Calculated properties

At the GGA-PBE level, Fe4Co3Pt (space group P4/mmm, No. 123) shows a net spin moment of 2.1 μB per atom.
At the DFT-LDA level, an isolated sheet of VPBr (isotropic in-plane strain of +1%) shows an electronic DOS in a window of about ±0.2 eV centered on the Fermi energy of 0.997 states/eV per atom.
According to DFT-LDA, ordered GaP0.25As0.75 (space group P3m1, No. 156) has a mean atomic volume of 22 Å^3/atom.
According to DFT-LDA, silver gallate (space group P4/mmm, No. 123) (remark: doubtful: it includes the strain energy of another functional's geometry) has a ΔH_f of -0.8 eV atom⁻¹.
According to GW (G₀W₀@PBE), W3MoS2Se6 (space group Pm) (+4.5% uniaxial strain along [010]) has a calculated band gap E_g of 1.1 eV.
At the MACE-MPA-0 (machine-learned potential) level, ScGe2NbO8 (space group I-4, No. 82) shows a mean atomic volume of 10 Å^3/atom.
According to GW (G₀W₀@PBE), InGaAlAs3 (space group Imm2, No. 44) has a calculated band gap E_g of 1.3 eV.
At the HSE03 level, Y3TiO6 (space group P-62m, No. 189) ((0001) plane strained biaxially by +1%) shows a max. atomic spin moment m_s of 0.718 μ_B.
At the GGA-PBE level, W3N8 (space group Cmmm, No. 65) ((100) plane strained biaxially by -1%) shows a mean atomic volume of 12 Å^3/atom.
According to GGA-PBEsol, SbInNi2O6 (space group R3, No. 146) ((0001) plane strained biaxially by +2%) has a mean atomic volume of 11 Å^3/atom.
According to WC, Sr2ZrRuO6 (space group I4/m, No. 87) has a net spin moment of 0.2 μB per atom.
At the CHGNet 0.3.0 (machine-learned potential) level, VNbSe4 (space group Cmmm, No. 65) ((001) plane strained biaxially by +1%) shows a mean atomic volume of 23 Å^3/atom.
At the mBJ level, InAl2F9 (space group P4/mmm, No. 123) (at 1.5 GPa) shows an electron band mass of 0.78 m_e.
According to LDA+SOC, 1T-titanium(IV) selenide has an electronic DOS in a window of about ±0.2 eV centered on the Fermi energy of 0.330 states/eV per atom and an average Fermi velocity of 4.143 10⁵ m/s.
At the PET-MAD-S 1.6 (machine-learned potential) level, NbVTi2Si4 (space group Pmmm, No. 47) shows a ΔH_f of -0.4 eV atom⁻¹.
At the HSE06@PBE level, wurtzite aluminium antimonide (space group P6_3mc, No. 186) (strained +4.5% in shear between [11-20] and [0001]) shows a calculated band gap E_g of 1.4 eV. Experiment gives unstrained AlSb (F-43m) a band gap of 1.6 eV.
According to GGA-PBEsol, zinc silicon nitride (space group P3m1, No. 156) has a mean atomic volume of 10 Å^3/atom.
According to optB88-vdW, Ti4CN (space group I-4m2, No. 119) (ε_biax = +1% in the (001) plane, all other strains zero) has an electronic DOS in a window of about ±0.2 eV centered on the Fermi energy of 0.561 states/eV per atom.
According to GGA-PBEsol, CoFe (space group Pm-3m, No. 221) (remark: without LO-TO splitting) has a highest phonon wavenumber at q = 0 (without LO–TO splitting) of 250 cm-1.
At the GGA-PBEsol level, TiV2NbO8 (space group C2/m, No. 12) ((010) plane strained biaxially by +2.4%) shows a net spin moment of 0.2 μB per atom.
According to WC, a sheet of Sc4Te3Se3 has a calculated smallest direct gap of 0.658 eV.
At the GGA-PBE level, Cu2PbNP (space group P4/mmm, No. 123) (at 4 GPa) shows a dilatation ΔV/V of -4.616 %.
According to GGA-PBEsol, Th2Zn17-type Th2Co17 (+1.5% uniaxial strain parallel to [11-20]) has a mean atomic volume of 12 Å^3/atom.
At the PBE+D3(BJ) level, TaNbS3Se (space group P3m1, No. 156) shows a ΔH_f of -1.1 eV atom⁻¹.
According to GGA-PBEsol, an isolated sheet of H2MnO2 (isotropic in-plane strain of +2%) has a thickness between the outermost atoms of 4.007 Å, a d_min(Mn–first shell) of 2.192 Å and a d_max from Mn to its first coordination shell of 2.192 Å.
At the GGA-PBE level, Pb2TiTaO6 (space group P4/mmm) (+0.5% uniaxial strain along [100]) (remark: doubtful) shows a net spin moment of 0.1 μB per atom.
At the rev-vdW-DF2 level, Ge2As2Te5 (space group P-3m1, No. 164) (ε_biax = +2% in the (0001) plane, all other strains zero) shows an E_strain of 7.522 meV/atom and a mean in-plane normal stress in the tension-positive convention of 2.117 GPa.
At the LAK level, Ba2ZrSnO6 (space group P4/mmm, No. 123) shows a calculated band gap E_g of 4.8 eV. Measurements on BaZr0.5Sn0.5O3 (alloy, Pm-3m) find a band gap of 4.2 eV (UV-vis diffuse reflectance at room temperature).
According to PET-OMat-S (machine-learned potential), NaAgSe (space group P4/nmm) has a second-order elastic constant C44 of 15.09 GPa, a polycrystalline Poisson's ratio ν (Hill average) of 0.295, an aggregate compressional wave velocity V_P of 3.329 km/s, a v_t (polycrystal) of 1.794 km/s and a θ_D from elastic constants of 211.5 K.
According to PET-OMat-S (machine-learned potential), Pb2Hg6SeSTe6 (space group R3m) has a VRH shear modulus G of 5.12 GPa, a Hill-averaged Young's modulus of 14.47 GPa, a second-order elastic constant C11 of 36.85 GPa, a second-order elastic constant C12 of 21.01 GPa, a second-order elastic constant C13 of 22.13 GPa and a second-order elastic constant C33 of 49.95 GPa.
According to AM05, InPbSe2 (space group P4/mmm, No. 123) has a ΔH_f of -0.5 eV atom⁻¹.
At the GGA-PBE level, fluorite-type PtAl2 (space group Fm-3m) (+1% biaxial strain in the (001) plane) shows a calculated band gap E_g of 0.0 eV. Experimentally, unstrained PtAl2 (Fm-3m) has a band gap of 0 eV (a metal, no gap).